DFT (LDA) gives Li2Cd2NP [R3m] a DOS within ~0.2 eV of EF of 0.060 states/eV per atom. GFN1-xTB (tight binding) predicts that GeBi2Te4 [R3m] has a V/N of 28.4 Å^3/atom. Experimentally, GeBi2Te4 (R-3m) has a volume of 29.61 Å³/atom (diffraction). DFT-PBE gives BaZrSi3O9 [P-6c2] (-1.5% biaxial strain in the (0001) plane) a unit-cell parameter a of 6.744 Å, a c lattice constant of 10.27 Å, a mass density of 3.750 g/cm^3, a mean nearest-neighbor separation of 1.746 Å, a shortest center-to-vertex distance in the O coordination polyhedron of 1.625 Å and a distance from O to its farthest first-shell neighbor of 1.653 Å. Experimentally, unstrained BaZrSi3O9 (bazirite, P-6c2) has a density of 3.85 g/cm³ (synthetic). Experimentally, unstrained BaZrSi3O9 (benitoite structure, P-6c2) has a = 6.755, c = 9.98 Å (X-ray powder diffraction). PBE+D3(BJ) gives ordered AlAs0.4Sb0.6 [No. 119] ((001) in-plane biaxial strain of +1.5%) (remark: without LO-TO splitting) a top zone-centre optical mode of 352 cm⁻¹. DFT-PBE predicts that Al3 B1 N6 Sc2 [No. 8] has a reciprocal of the direction-averaged inverse hole effective mass of 2.644 m_e. DFT (LDA) predicts that ordered SnS1.5Se0.5 [No. 8] (ordered Cm structure with 42% unlike-atom pairs) has a formation energy per atom of -0.48 eV atom⁻¹. DFT (r2SCAN) gives ordered Mo0.5W0.5N [No. 187] (ordered P-6m2 structure with 6% unlike-atom pairs) a calculated Eg of 0.00 eV. DFT-PBEsol predicts that Al1 Ga2 N4 Sc1 [No. 111] has a reciprocal of the direction-averaged inverse hole effective mass of 1.657 m_e. CHGNet 0.3.0 (machine-learned potential) predicts that O5 Sb1 Ta1 [No. 107] has a stiffness matrix element C44 of 18.45 GPa and a Poisson's ratio νH in the Hill approximation of 0.325. MACE-MPA-0 (machine-learned potential) predicts that 27R-SiC [No. 160] ((0001) in-plane biaxial strain of +2.4%) has an E_strain of 21.16 meV atom⁻¹ and a mean in-plane stress σ∥ (positive = tensile) of 12.82 GPa. PBE+D3(BJ) gives AlB3Sb4 [Pmm2] (at 1 GPa) a mass density of 5.386 g/cm^3, a mean nearest-neighbor separation of 2.230 Å and a mean radius of the first coordination shell around the antimony site of 2.229 Å. DFT-PBEsol gives Be1 O2 Sn1 [No. 122] a reciprocal of the direction-averaged inverse hole effective mass of 0.594 m_e. DFT-PBE predicts that H2 Li2 O5 Se1 [No. 4] (-0.8% [001] uniaxial strain) has a calculated direct gap Eg,dir of 4.158 eV. PET-OMat-S (machine-learned potential) predicts that Ga1 Sb1 (under uniaxial strain of +1.6% in the [001] direction, other dimensions fixed) has an E_strain of 1.781 meV atom⁻¹ and an applied uniaxial stress (σ > 0 for tension) of 1.141 GPa. DFT-PBEsol predicts that TiTaC2 [R-3m] (+0.8% uniaxial strain along [1-100]) has a calculated Eg of 0.00 eV. DFT-PBE predicts that Ge1 O6 Sr2 Ti1 [No. 225] has a mass density of 5.499 g/cm^3, a mean nearest-neighbor separation of 2.095 Å, a unit-cell parameter a of 7.792 Å and a Ti-site bond length averaged over the 6 nearest neighbours of 1.973 Å. DFT-PBE predicts that ordered Ge1.5Si1.5N4 [No. 174] ((0001) in-plane biaxial strain of -1.5%) has a me* of 0.37 m_e. MACE-MPA-0+D3(BJ) (machine-learned potential) gives Cu1 Na1 S4 Y2 [No. 63] (-0.75% [001] uniaxial strain) an E_strain of 0.334 meV atom⁻¹ and an applied uniaxial stress (σ > 0 for tension) of -0.685 GPa. DFT-PBEsol gives In1 Li1 O2 [No. 141] ((001) in-plane biaxial strain of +1.2%) an out-of-plane strain ε⊥ for the (001) orientation of -1.755 %. DFT-PBEsol gives Al2 Ca1 O6 Zr1 [No. 44] a calculated direct gap Eg,dir of 3.611 eV. DFT (LDA) predicts that ordered Sn0.5Ge0.5O2 [No. 65] ((001) in-plane biaxial strain of +2%) has a minimum optical phonon frequency ω_min at the Γ point (imaginary modes negative) of 118.9 cm⁻¹. DFT-PBE predicts that ordered K0.5Li0.5Te [No. 194] (external pressure of 1.5 GPa) has a (V − V0)/V0 of -7.733 %. DFT (r2SCAN) predicts that tetragonal ZrOS [No. 129] ((001) in-plane biaxial strain of +2%) has an ε(0) of 24.3. rev-vdW-DF2 gives Mo1 S2 Se2 W1 [No. 156] ((0001) in-plane biaxial strain of +4.5%) a V/N of 20.7 Å^3/atom. DFT-PBE predicts that Ni3Bi4 [C2/m] (+3% biaxial strain in the (001) plane) has an out-of-plane strain ε⊥ for the (001) orientation of -3.402 %. DFT (LDA) predicts that Cd1 P4 [No. 92] has a reciprocal of the direction-averaged inverse hole effective mass of 1.058 m_e. PBE0@PBE predicts that Li8ZrO6 [R-3] (at 9 GPa) has a calculated Eg of 7.88 eV. vdW-DF-C09 predicts that Ca1 Cd1 O4 Zn2 [No. 38] has a V/N of 14.6 Å^3/atom. DFT-PBEsol gives GaB2N2P [P3m1] (on the lattice of AlB2N2P) a calculated Eg of 0.57 eV. SevenNet-l3i5 (machine-learned potential) gives Co2 Pd1 Pt1 [No. 99] a V/N of 13.6 Å^3/atom. PET-OMAD-S (machine-learned potential) gives I1 K4 P1 [No. 166] a minimum optical phonon frequency ω_min at the Γ point (imaginary modes negative) of 48.33 cm⁻¹. mBJ gives H2 Na1 O2 Tl1 [No. 6] (remark: doubtful) a reciprocal of the direction-averaged inverse hole effective mass of 0.911 m_e.